Experiment gives LaSO (Cmce) a band gap of 2.56 eV (powder, diffuse reflectance). Within DFT-PBE, LaSO (Cmce) is found to have a computed bandgap energy of 1.4 eV. In experiments on LiNbO2 (P63/mmc), the volume is 9.66 Å³/atom (diffraction). layered lithium niobite was studied in PBE+SOC, where its average volume per atom equals 10 Å³/atom. ordered In$_{0.4}$Ga$_{0.6}$Sb (R3m) was studied in MACE-MPA-0 (machine-learned potential) (remark: without LO-TO splitting), where its highest-frequency Γ mode without LO–TO splitting equals 195 1/cm. Within DFT-r2SCAN, VAl (P$\bar{6}$m2) is found to have an average DOS within approximately ±0.2 eV of the Fermi level of 0.593 states/eV per atom and a mean Fermi speed of 3.929 10⁵ m/s. Within RPBE, La2CoNiS6 (R-3) is found to have a magnetic moment of 0.1 Bohr magnetons per atom. Within PBE+U, MnLu$_2$BaF$_{10}$ (I4/mmm) is found to have a lattice constant a of 8.027 Å and a lattice parameter c of 11.46 Å. Within DFT-PBEsol, CaHfMoO6 (P312) (remark: doubtful) is found to have a Δn (n$_e$ − n$_o$) of -0.386. In the lab, KI (Fm-3m) at ambient pressure shows a = 7.05 Å (298 K) and a density of 3.13 g/cm³ (theoretical density). Within DFT-r2SCAN, rock-salt potassium iodide (at 8 GPa) is found to have a lattice constant a of 6.411 Å, a ρ$_{calc}$ of 4.184 g/cm3, an average nearest-neighbor distance of 3.206 Å, a shortest K–neighbor distance in the first coordination shell of 3.206 Å, a longest K bond length in the first coordination shell of 3.206 Å and a volumetric change of -26.21 %. SnSi5Ge6 (Pm) (+0.8% uniaxial strain along [100]) was studied in DFT-r2SCAN (remark: doubtful: the k-points may have missed a band edge, or a crossing of bands), where its CBM effective mass equals 0.37 m0. Within DFT-r2SCAN, Zn2SSe (P3m1) (+1.5% uniaxial strain along [11-20]) is found to have an average lateral strain of -0.437 %. BePb$_2$S$_2$Se (P3m1) was studied in DFT-PBEsol, where its average volume per atom equals 23 Å³/atom. Experiment gives CaFe2O4 (Pnma) a density of 4.68 g/cm³. Within DFT-PBEsol, calcium ferrite (CaFe$_2$O$_4$) (I4$_1$/amd) is found to have a ρ$_{calc}$ of 4.352 g/cm3, an average nearest-neighbor distance of 2.015 Å, a lattice constant a of 5.955 Å, a lattice parameter c of 9.287 Å and a mean distance between the calcium site and the 4 closest atoms of 2.180 Å. Within DFT-PBE, Ga3P2N (Cc) (-2.4% uniaxial strain along [010]) is found to have an average volume per atom of 17 Å³/atom. Within CHGNet 0.3.0 (machine-learned potential), GeSi2O6 (C2) (-3% biaxial strain in the (001) plane) is found to have a strain energy per atom of 4.849 meV per atom and an average in-plane stress (σ$_{xx}$ + σ$_{yy}$)/2 (tensile > 0) of -1.849 GPa. SnNbSr$_2$O$_6$ (P4/mmm) was studied in DFT-r2SCAN, where its average DOS within approximately ±0.2 eV of the Fermi level equals 0.332 states/eV per atom. rhombohedral CdCs2SeSO6 (R3m) (at 1.5 GPa) was studied in DFT (LDA), where its average volume per atom equals 17 Å³/atom.